Calculated properties

## TlGaTeS (space group No. 69)
HSE results
calculated least direct gap: 0.82 eV

## brannerite-type MgV2O6
HSE results
calculated least direct gap: 4.17 eV

## La6Ag3ZnIn3Se16 (space group R3c)
r2SCANh results
calculated least direct gap: 2.73 eV
density: 5.98 g/cm³
energy above competing phases: 54 meV/atom

## Rb4TlZr7Ti4Nb7O42 (space group No. 1)
HSE results
calculated least direct gap: 4.92 eV
density: 4.14 g/cm³
energy above competing phases: 47 meV/atom

## Y4C7 (space group No. 14)
HSE results
calculated least direct gap: 1.24 eV
density: 4.62 g/cm³
energy above competing phases: -34 meV/atom

## NaAgAs2Se4 (space group No. 7)
HSE results
calculated least direct gap: 1.46 eV

## WMoTe4 (space group No. 187)
HSE06+D3 results
calculated least direct gap: 1.33 eV
calculated band gap with spin-orbit coupling: 0.72 eV
density: 9.52 g/cm³
energy above competing phases: 2 meV/atom

## Sc3HfRh4SbTe3 (space group No. 111)
r2SCAN+rVV10 results
calculated least direct gap: 1.03 eV

## Ga6W7(PO4)6Te14 (space group P3)
HSE06+D3 results
calculated least direct gap: 1.80 eV
density: 6.38 g/cm³
energy above competing phases: 71 meV/atom

## LiMgCdInTe4 (space group No. 82)
HSE results
calculated least direct gap: 2.31 eV
density: 4.69 g/cm³
energy above competing phases: 2 meV/atom

## spinel Mg2SiO4
r²SCAN results
calculated least direct gap: 5.96 eV
experimental value: Mg2SiO4 (forsterite, Pnma): optical gap 7.5 eV (single crystal, onset of absorption, possibly excitonic, band gap may be higher, optical transmission)

## CdO2 (space group No. 58)
HSE results
calculated least direct gap: 2.85 eV

## Tl2MgTe2 (space group No. 72)
HSE results
calculated least direct gap: 1.81 eV

## Li3Nb3MoRu4Ge4 (space group No. 160), spin-unpolarized
HSE results
calculated least direct gap: 0.66 eV
density: 8.39 g/cm³

## Li3ScAt6 (space group No. 12)
HSE results
calculated least direct gap: 2.88 eV

## YScSi2O4N2 (space group P-1)
HSE results
calculated least direct gap: 5.80 eV
calculated band gap with spin-orbit coupling: 5.80 eV

## SbSe (space group No. 64)
HSE results
calculated least direct gap: 0.64 eV

## MoO3 (space group No. 197)
HSE results
calculated least direct gap: 2.79 eV
experimental value: MoO3 (orthorhombic alpha-MoO3, Pnma): smallest direct gap 3.2 eV (nanostructure, diffuse reflectance spectroscopy)

## Pd3SnO8 (space group No. 6)
HSE results
calculated least direct gap: 2.54 eV

## W3BS8 (space group No. 26)
HSE results
calculated least direct gap: 2.33 eV
calculated band gap with spin-orbit coupling: 2.09 eV

## Y5Ni4AuSnSb4 (space group I-4)
HSE results
calculated least direct gap: 0.94 eV

## RaBa11Te4O24 (space group I41/a)
HSE results
calculated least direct gap: 5.12 eV

## Ga4SbAs3 (space group P-43m)
HSE results
calculated least direct gap: 0.83 eV
experimental value: GaAs0.75Sb0.25 (alloy, F-43m): band gap 1.08 eV (film, 300 K, photoemission)

## CuIn3Se5 (space group No. 1)
r2SCAN+rVV10 results
calculated least direct gap: 0.55 eV